DFT results

1. Al<sub>3</sub>P<sub>2</sub>As (space group P3m1), +0.75% biaxial strain in the (0001) plane: TASK calculated band gap E<sub>g</sub> 2.32 eV
2. LaThSe<sub>4</sub>Cl<sub>4</sub> (space group C2): r²SCAN (remark: doubtful: it includes the strain energy of another functional's geometry) heat of formation -1.83 eV/atom
3. face-centered cubic Al, -3.6% uniaxial strain along [111]: PBEsol+D3 (remark: doubtful: the k-mesh, or the interpolation on it, may be too coarse) cell volume per atom 15.6 Å^3/atom; vs observed: unstrained Al (Fm-3m): volume 16.60 Å³/atom (diffraction)
4. Ir (space group R-3m): vdW-DF-C09 (remark: doubtful: it includes the strain energy of another functional's geometry) energy relative to the face-centred cubic (fcc) structure 51.17 meV/atom
5. Ga<sub>3</sub>Al<sub>2</sub>N<sub>4</sub>P (space group Cm), +2% biaxial strain in the (010) plane, other dimensions held: r²SCAN E<sub>strain</sub> 12.32 meV/atom, average in-plane stress (tensile positive) 7.636 GPa
6. alpha-ZnCl<sub>2</sub>: PET-OMat-S (machine-learned potential) (remark: doubtful: it relaxed to a cell whose proportions differ from the given one's by over 8%) cell volume per atom 29.0 Å^3/atom; vs observed: ZnCl2 (P21/c): volume 25.33 Å³/atom (diffraction)
7. AlSiSe (space group R-3m): TASK CBM effective mass 0.62 mₑ
8. NaRb2TlF6 (space group R-3): vdW-DF3-opt1 heat of formation -2.61 eV/atom
9. Mg2SSe (space group P-4m2), +2.4% uniaxial strain along [001]: TASK calculated minimum direct band gap 4.991 eV
10. ScGe (space group Cmcm), +1.6% biaxial strain in the (001) plane, other dimensions held: HSE calculated band gap E<sub>g</sub> 0.00 eV
11. cubic perovskite BaMoO3 (space group Pm-3m), +1% uniaxial strain along [001], other dimensions held: HSE12s (remark: without LO-TO splitting) ω<sub>max</sub>(Γ) 545 cm^-1
12. HfZr<sub>3</sub>Hg<sub>2</sub> (space group P4mm): r²SCAN cell volume per atom 22.2 Å^3/atom
13. NbNiPt (space group C2/c), +4.5% biaxial strain in the (001) plane, other dimensions held: r²SCAN calculated band gap E<sub>g</sub> 0.00 eV
14. Pd<sub>5</sub>Cd (space group P2/m): PET-OMAD-S (machine-learned potential) highest phonon frequency at q = 0 for the cell used in the calculation 218.0 cm^-1
15. Zn<sub>2</sub>SiO<sub>4</sub> (space group P-3m1): DD-r2SCANH calculated minimum direct band gap 5.949 eV; vs observed: Zn2SiO4 (willemite, R-3): band gap 5.4 eV
16. V<sub>3</sub>Zn<sub>6</sub>Al<sub>2</sub>Ga (space group C2/m): BEEF-vdW cell volume per atom 14.3 Å^3/atom
17. Mg3YCu4 (space group P4/mmm): DFT-LDA (remark: doubtful: it includes the strain energy of another functional's geometry) heat of formation -0.04 eV/atom
18. Au<sub>2</sub>In<sub>3</sub>Sn (space group P-4m2): r2SCAN-L cell volume per atom 24.8 Å^3/atom
19. In<sub>2</sub>B<sub>4</sub>As<sub>3</sub>Sb<sub>3</sub> (space group P3m1): GGA-PBEsol min. optical phonon freq. at Γ (imag. as negative) 26.66 cm^-1
20. NaSrInF<sub>6</sub> (space group P312), at 5 GPa: r²SCAN min. optical phonon freq. at Γ (imag. as negative) -39.35 cm^-1, mean high-frequency relative permittivity 2.071, directionally averaged long-wavelength refractive index 1.439, extraordinary minus ordinary refractive index -0.013
21. TiGeO4 (space group P2/c): PET-OMat-S (machine-learned potential) average κ<sub>L</sub> at room temperature 7.274 W/m-K, lattice thermal conductivity (κ<sub>xx</sub> + κ<sub>yy</sub> + κ<sub>zz</sub>)/3 at room temperature with one isotope per element 7.330 W/m-K
22. NaLiBe2Sb2 (space group P-3m1): MACE-MPA-0 (machine-learned potential) cell volume per atom 19.6 Å^3/atom
23. Ga2AlBSb4 (space group P3m1), +1% biaxial strain in the (0001) plane: HSE electronic density of states near the Fermi level (within about 0.2 eV) 0.026 states/eV per atom, E<sub>strain</sub> 2.167 meV/atom, average in-plane stress (tensile positive) 1.311 GPa
24. CdHgZn<sub>2</sub>S<sub>4</sub> (space group R3m), -4.5% uniaxial strain along [11-20], other dimensions held: GGA-PBEsol min. optical phonon freq. at Γ (imag. as negative) 22.00 cm^-1